Calculated properties

[PBE] (100) Cr3B4 surface [Immm], 7.3 Å film (remark: doubtful): density of states N(E) averaged over approximately EF ± 0.2 eV = 0.772 states/eV per atom
[LDA] alpha-GeS, two-dimensional (2D) nanosheet, 2 layers: ionization energy = 5.12 eV; vs measured: GeS (orthorhombic (GeS-type, Pnma)): ionisation energy 5.7 eV (photoemission)
[r²SCAN] (110) LaSO surface [Cmce], 5.4 Å film: surface energy per unit area = 0.96 J m⁻²
[PBEsol] Ge6SiC [P3m1], Ga substitutional on Ge (site 3 of 6), 1 in 24: density of states N(E) averaged over approximately EF ± 0.4 eV = 0.131 states/eV per atom
[PBEsol] BaTa3O6 [Cm], neutral O-site vacancy, 30-atom cell: mean radial shift ⟨Δr⟩ of the defect's first neighbours (negative if inward) = 0.007 Å, largest displacement magnitude among host-lattice atoms = 0.107 Å
[PBE] Cs2CaZnBr6 [Fm-3m]: calculated VBM–CBM gap = 2.49 eV
[r²SCAN] MgTa2O6 [Amm2]: formation energy = -2.90 eV/atom
[revTPSS] (100) SnGeO4 surface [P-42_1m], 9.2 Å film (remark: doubtful: it includes the strain energy of another functional's geometry): surface energy per unit area = 1.11 J m⁻²
[PBE] AlGa7P7Sb [Cm]: density ρ = 4.049 g/cc, average nearest-neighbor distance = 2.398 Å, unit cell dimension a = 26.87 Å, b lattice parameter = 3.944 Å, unit cell dimension c = 6.827 Å, angle β between the conventional lattice vectors a and c = 104.7 deg
[MACE-MPA-0 (machine-learned potential)] SrCu5 [P6/mmm], neutral Sr-site vacancy, under +3% of biaxial strain in the (0001) plane, 36-atom cell, Sr-rich: energy of formation = 2.44 eV
[HSE06@PBE] Sn3S2Se4 [R3], two-dimensional (2D) nanosheet, 1 layer: calculated direct band gap = 2.061 eV
[RPBE] HfTi3O8 [Immm]: formation energy = -3.03 eV/atom
[r²SCAN] D019 MgCd3 [P6_3/mmc]: calculated VBM–CBM gap = 0.00 eV; vs measured: band gap 0 eV (DO_19, a metal, no gap)
[LDA] bismoclite (BiOCl), two-dimensional (2D) nanosheet, 1 layer: electron affinity (EA) = 5.02 eV
[PBE] Ga3As2Sb [I-4m2], (100) surface, 8.2 Å film (remark: doubtful: it includes the strain energy of another functional's geometry): surface energy per unit area = 0.47 J m⁻²
[r²SCAN] Ba2SrTi3O9 [Pm], neutral O-site vacancy (site 1 of 9), 30-atom cell (remark: doubtful: the moment doesn't fit the electron count, so bands are partly filled on this k-mesh): calculated widest band gap in the vicinity of the Fermi level = 1.614 eV, calculated HOMO-LUMO energy gap ΔEHL = 0.000 eV
[PBE] CdHgSTe [R3m], As substitutional on S, 1 in 7: calculated HOMO-LUMO energy gap ΔEHL = 0.000 eV
[HSE06] AlN, sheet: ionization energy = 6.05 eV
[PBE+D3] As2S3 [P2_1/c], two-dimensional (2D) nanosheet, 1 layer: calculated direct band gap = 2.287 eV; vs measured: bulk As2S3 (phase not stated): smallest direct gap 2.9 eV (single crystal, optical absorption and reflectivity)
[PBEsol] In3AlGa2Se6, two-dimensional (2D) nanosheet: average nearest-neighbor distance = 2.543 Å, thickness t measured between outermost atomic centres = 5.102 Å, unit cell dimension a = 6.685 Å, average distance from Ga to its 4 nearest neighbors = 2.536 Å, average distance from Al to its 4 nearest neighbors = 2.511 Å
[PBEsol+D3] (001) GeO2 surface [Pa-3], 4.8 Å film: ionization energy = 7.56 eV
[LDA] Ti4Nb3Al9 [P4/mmm], neutral Nb-site vacancy (site 1 of 2), 32-atom cell, from the pure elements (remark: doubtful: it includes the strain energy of another functional's geometry): energy of formation = 1.77 eV
[HSE06@PBE] Sb2Te3 [Pnma], two-dimensional (2D) nanosheet, 2 layers: calculated direct band gap = 0.966 eV
[r²SCAN] Cd2AuAg [Fm-3m], Zn substitutional on Au, 25% Zn: density of states N(E) averaged over approximately EF ± 0.4 eV = 0.246 states/eV per atom